| Formula | Space group | Case | Theory | Result | observed |
|---|---|---|---|---|---|
| Pb7SSe5Te | R3m | - | PET-OMAD-S (machine-learned potential) | shear modulus (Hill average) 22.23 GPa; Young's modulus (Hill average) 57.70 GPa; elastic constant C11 76.85 GPa; elastic constant C12 25.49 GPa; elastic constant C13 40.56 GPa; elastic constant C33 61.19 GPa | - |
| potassium barium iridium oxide K2BaIrO5 | Immm | pressure: 4 GPa | r2SCAN-L | volume 15.2 Å³/atom | - |
| ScPdGa intermetallic | Pnma | - | PBEsol+DMFT | largest lasting moment of a d shell in the paramagnet 0.000 μB; largest instantaneous moment of a d shell 0.776 μB; mass enhancement of the quasiparticles 1.006 | - |
| 4H-zinc sulfide | - | - | Stillinger-Weber (force field) | volume 19.7 Å³/atom | volume 19.81 Å³/atom (4-layer polytype, diffraction) |
| Pt2TiSSe5 | Cm | - | HSE06+D3 | volume 21.4 Å³/atom | - |
| 1T-TiTe2 | P-3m1 | -1% biaxial strain in the (11-20) plane | HSE06+D3(BJ) | theoretical band gap 0.00 eV | unstrained TiTe2 (P-3m1): band gap 0 eV (metallic, no gap) |
| titanium molybdenum nitride Ti4MoN5 | I4/mmm | - | r2SCAN | theoretical band gap 0.00 eV | - |
| Ca2SnGeO6 | I4/m | - | HSE06 | theoretical smallest direct gap 3.908 eV; median energy of the optical transitions 11.23 eV | - |